First-principles data

r²SCAN predicts that Cu2B2O5 (P-1) has a maximum local moment m_max of 0.70 μ_B, a magnetic polarization J of 0.00 T and an energy of the lowest non-ferromagnetic order relative to the ferromagnetic state of -13 meV per magnetic atom.
r²SCAN gives NaMn5O8 (#8) a maximum local moment m_max of 3.91 μ_B, a magnetic polarization J of 0.30 T and an energy of the lowest non-ferromagnetic order relative to the ferromagnetic state of -58 meV per magnetic atom.
r²SCAN predicts that K3Cr4S8 (#160) (remark: the magnetic order is undecided) has a maximum local moment m_max of 2.77 μ_B, a magnetic polarization J of 0.40 T, a magnitude of the spin polarisation of the Fermi-level density of states of 99 % and an energy of the lowest non-ferromagnetic order relative to the ferromagnetic state of 2 meV per magnetic atom.
r²SCAN predicts that CsNaCrN2 (#12) has a maximum local moment m_max of 1.14 μ_B, a magnetic polarization J of 0.00 T and an energy of the lowest non-ferromagnetic order relative to the ferromagnetic state of -121 meV per magnetic atom.
r²SCAN predicts that Na3CrS4 (#217) has a maximum local moment m_max of 1.18 μ_B, a magnetic polarization J of 0.07 T and an energy of the lowest non-ferromagnetic order relative to the ferromagnetic state of 18 meV per magnetic atom.
r²SCAN gives Rb5BiCrO3 (#11) a maximum local moment m_max of 1.36 μ_B, a magnetic polarization J of 0.00 T and an energy of the lowest non-ferromagnetic order relative to the ferromagnetic state of -100 meV per magnetic atom.
r²SCAN+U predicts that MnPtF6 (Fm-3m) has a maximum local moment m_max of 4.12 μ_B, a magnetic polarization J of 0.00 T and an energy of the lowest non-ferromagnetic order relative to the ferromagnetic state of -21 meV per magnetic atom.
r²SCAN gives Mn3AsTe2 (R-3m) a maximum local moment m_max of 4.28 μ_B, a magnetic polarization J of 0.36 T, a magnitude of the spin polarisation of the Fermi-level density of states of 76 % and an energy of the lowest non-ferromagnetic order relative to the ferromagnetic state of -55 meV per magnetic atom.
r²SCAN predicts that LiLa2NiO6 (#148) has a maximum local moment m_max of 0.15 μ_B, a magnetic polarization J of 0.11 T, a magnitude of the spin polarisation of the Fermi-level density of states of 98 % and an energy of the lowest non-ferromagnetic order relative to the ferromagnetic state of 7 meV per magnetic atom.
r²SCAN gives UOsSi (#194) a maximum local moment m_max of 1.72 μ_B, a magnetic polarization J of 0.00 T, a magnitude of the spin polarisation of the Fermi-level density of states of 0.0 % and an energy of the lowest non-ferromagnetic order relative to the ferromagnetic state of -71 meV per magnetic atom.
GGA-PBE gives chalcopyrite MnGeP2 a maximum local moment m_max of 3.43 μ_B, a magnetic polarization J of 0.00 T and an energy of the lowest non-ferromagnetic order relative to the ferromagnetic state of -252 meV per magnetic atom.
GGA-PBE predicts that La2MnCrO6 (P21/c) has a maximum local moment m_max of 3.02 μ_B, a magnetic polarization J of 0.10 T, a magnitude of the spin polarisation of the Fermi-level density of states of 100 % and an energy of the lowest non-ferromagnetic order relative to the ferromagnetic state of -39 meV per magnetic atom.
r²SCAN+rVV10 predicts that TlFeBr3 (#62) has a maximum local moment m_max of 3.51 μ_B, a magnetic polarization J of 0.00 T and an energy of the lowest non-ferromagnetic order relative to the ferromagnetic state of -3 meV per magnetic atom.
r²SCAN+U predicts that α-Fe2O3 has a maximum local moment m_max of 3.89 μ_B, a magnetic polarization J of 0.00 T and an energy of the lowest non-ferromagnetic order relative to the ferromagnetic state of -254 meV per magnetic atom. Experiment gives it an ordered moment of 4.22 μB (for Fe) and a saturation magnetisation of 0.00314 T (hematite, weak moment from spin canting).
r²SCAN+rVV10 gives Na2RuNbO6 (#148) a maximum local moment m_max of 1.40 μ_B, a magnetic polarization J of 0.00 T and an energy of the lowest non-ferromagnetic order relative to the ferromagnetic state of -337 meV per magnetic atom.
r²SCAN+U gives Ba2Ni2O5 (#156) a maximum local moment m_max of 1.77 μ_B, a magnetic polarization J of 0.08 T and an energy of the lowest non-ferromagnetic order relative to the ferromagnetic state of -133.4 meV per magnetic atom.